## γ-titanium aluminide (P4/mmm, #123), 10 GPa
PBEsol results
density of states within about 0.2 eV of the Fermi level: 0.858 states/eV per atom
mean Fermi velocity: 3.876 10⁵ m/s
Drude plasma energy (mean over directions): 5.213 eV
Drude plasma energy (in the basal plane): 5.383 eV
Drude plasma energy (along c): 4.856 eV
resistivity times mean free path, ρλ (mean over directions): 8.056 10⁻¹⁶ Ω m²

## delta-AuSn (P63/mmc), at 2 GPa
PBEsol+D3(BJ) results
density of states within about 0.2 eV of the Fermi level: 0.316 states/eV per atom
mean Fermi velocity: 11.60 10⁵ m/s

## trigonal NbAlC2 (P3m1, #156)
PBEsol results
remark: doubtful: the cell's symmetry or starting geometry may have kept it from a lower structure
density of states within about 0.2 eV of the Fermi level: 0.293 states/eV per atom
mean Fermi velocity: 3.963 10⁵ m/s
Drude plasma energy (mean over directions): 3.380 eV
Drude plasma energy (in the basal plane): 2.921 eV
Drude plasma energy (along c): 4.147 eV
resistivity times mean free path, ρλ (mean over directions): 18.57 10⁻¹⁶ Ω m²

## rutile-type ruthenium(IV) oxide, 6 GPa
WC results
density of states within about 0.2 eV of the Fermi level: 0.538 states/eV per atom

## face-centered cubic palladium, 2 GPa
PBEsol results
density of states within about 0.2 eV of the Fermi level: 2.114 states/eV per atom
mean Fermi velocity: 3.003 10⁵ m/s
Drude plasma energy (mean over directions): 7.535 eV
resistivity times mean free path, ρλ (mean over directions): 4.044 10⁻¹⁶ Ω m²
measured: Pd (Fm-3m) at ambient pressure: plasma energy = 6.5 eV (crystalline, Drude range up to 0.16 eV, damping 0.16 eV, optical)

## NiCuAl2 (P4/mmm)
LDA results
density of states within about 0.2 eV of the Fermi level: 0.214 states/eV per atom
mean Fermi velocity: 9.540 10⁵ m/s

## hcp rhenium
r2SCAN results
density of states within about 0.2 eV of the Fermi level: 0.726 states/eV per atom
mean Fermi velocity: 5.225 10⁵ m/s

## MoB (P-6m2)
r2SCAN results
density of states within about 0.2 eV of the Fermi level: 0.878 states/eV per atom
mean Fermi velocity: 4.230 10⁵ m/s
Drude plasma energy (mean over directions): 6.909 eV
Drude plasma energy (in the basal plane): 6.331 eV
Drude plasma energy (along c): 7.940 eV
resistivity times mean free path, ρλ (mean over directions): 5.441 10⁻¹⁶ Ω m²

## tetragonal AgLi (I41/amd, #141), lattice fixed to that of AgAl
LDA results
density of states within about 0.2 eV of the Fermi level: 0.322 states/eV per atom
mean Fermi velocity: 8.818 10⁵ m/s

## Ni2ZrSi2 (I4/mmm)
PBEsol results
density of states within about 0.2 eV of the Fermi level: 0.583 states/eV per atom
shear modulus (Hill average): 88.13 GPa
Young's modulus (Hill average): 228.2 GPa
elastic constant C11: 277.9 GPa
elastic constant C12: 112.4 GPa
elastic constant C13: 150.1 GPa

## CaF2-type nickel disilicide, uniaxially strained by -1.5% along [001]
PBE results
density of states within about 0.2 eV of the Fermi level: 0.298 states/eV per atom
mean Fermi velocity: 6.832 10⁵ m/s
Drude plasma energy (mean over directions): 5.657 eV
Drude plasma energy (in the basal plane): 5.696 eV
Drude plasma energy (along c): 5.578 eV
resistivity times mean free path, ρλ (mean over directions): 12.52 10⁻¹⁶ Ω m²
measured: unstrained NiSi2 (Fm-3m): plasma energy = 4.6 eV (Drude fit to optical constants); unstrained NiSi2 (Fm-3m): plasma energy = 4.6 eV

## β-Pd3Mg
PBEsol results
density of states within about 0.2 eV of the Fermi level: 0.926 states/eV per atom
mean Fermi velocity: 3.351 10⁵ m/s
shear modulus (Hill average): 49.00 GPa
Young's modulus (Hill average): 132.8 GPa
elastic constant C11: 186.8 GPa
elastic constant C12: 135.3 GPa